Computed values

LaCoNi8In2 in P4/mbm
functional: PBE
volume: 14.0 Å³/atom

HfVSe₂Te₂, atomically thin sheet, on the lattice of HfTaSe2Te2
functional: PBE
remark: doubtful
work function: 4.91 eV

Hf₂S₃Se in P3m1, trigonal
functional: PBE+D3(BJ)
mean electron mass: 0.57 m_e

MgSn₂ZnO₄ in P4mm, tetragonal
functional: LDA
remark: doubtful: it includes the strain energy of another functional's geometry
energy of formation: -1.52 eV/atom

Sr₄Bi₂O in I4/mmm, tetragonal
functional: PBE
bulk modulus: 38 GPa

WMoZn₁₂ in R-3m, rhombohedral, -1.5% biaxial strain in the (0001) plane
functional: MACE-MPA-0 (machine-learned potential)
energy relative to the unstrained cell: 6.338 meV/atom
mean in-plane stress, positive in tension: -4.301 GPa

B2 TiZn in Pm-3m, cubic
functional: r2SCAN
volume: 15.3 Å³/atom

sulfuric acid in P2₁2₁2₁, orthorhombic
functional: rev-vdW-DF2
calculated smallest direct gap: 6.111 eV

Si₃Ge₃N₈ in P-6, hexagonal
functional: PBEsol
mean electron mass: 0.36 m_e

LuSc₃Ga₂Al₂O₁₂ in R3, rhombohedral, +2.4% uniaxial strain along [0001], other dimensions held
functional: PBE
lowest optical phonon at the zone centre (negative if imaginary): 110.1 cm⁻¹

B2 WMo
functional: PBE
energy of formation: -0.01 eV/atom

W7Nb in P-4m2
functional: rVV10
volume: 17.0 Å³/atom

W₂GeSi₃ in Amm2, orthorhombic, +2% uniaxial strain along [100]
functional: PBE
lattice constant a: 4.699 Å
lattice constant b: 4.602 Å
lattice constant c: 7.945 Å
density: 10.14 g/cm³
mean distance to the nearest neighbour: 2.621 Å
shortest distance from W to its first shell of neighbours: 2.624 Å

BaSrYTaO₆ in F-43m, cubic
functional: PBE
density: 6.462 g/cm³
mean distance to the nearest neighbour: 2.225 Å
lattice constant a: 8.468 Å
mean distance from the Y site to its 6 nearest neighbours: 2.230 Å

tetragonal tungsten disilicide, +2% uniaxial strain along [001]
functional: PBEsol
density of states within about 0.2 eV of the Fermi level: 0.104 states/eV per atom
energy relative to the unstrained cell: 8.110 meV/atom
uniaxial stress, positive in tension: 9.589 GPa

sinoite (disilicon dinitride oxide)
functional: LDA
volume: 11.8 Å³/atom
lab value: volume = 11.76 Å³/atom (diffraction)

Na₆CSe in P-6m2, hexagonal
functional: LDA
energy of formation: 0.20 eV/atom

Ge₈SSe₇ in Pm, monoclinic, +1.5% biaxial strain in the (001) plane
functional: LAK
calculated smallest direct gap: 1.411 eV

Heusler VNi2Sn in Fm-3m
functional: PBE
remark: doubtful
density of states within about 0.2 eV of the Fermi level: 1.242 states/eV per atom
spin polarisation near the Fermi level: 48.42 %
largest spin moment on one atom: 0.692 μB

ScTi₄AlN₂ in P-6m2, hexagonal
functional: PBE
density of states at the Fermi level: 0.713 states/eV per atom

Ca₃In₂ in P4/mbm, tetragonal
functional: AM05
remark: doubtful
density of states within about 0.2 eV of the Fermi level: 0.655 states/eV per atom

SnGeTe₂ in R3m, rhombohedral, +2% biaxial strain in the (0001) plane
functional: PBEsol
lattice constant a: 4.381 Å
lattice constant c: 42.13 Å
density: 6.352 g/cm³
mean distance to the nearest neighbour: 2.981 Å
shortest distance from Te to its first shell of neighbours: 2.916 Å
longest distance from Te to its first shell of neighbours: 3.257 Å

cubic BTO
functional: PBE
energy of formation: -3.09 eV/atom
lab value: BaTiO3 (P4mm): formation enthalpy = -1659.8 kJ/mol (298 K)

Ta₂Al₃C₄ in P6₃/mmc, hexagonal, +2% uniaxial strain along [1-100]
functional: PBEsol
density of states within about 0.4 eV of the Fermi level: 0.140 states/eV per atom
energy relative to the unstrained cell: 4.954 meV/atom
uniaxial stress, positive in tension: 7.007 GPa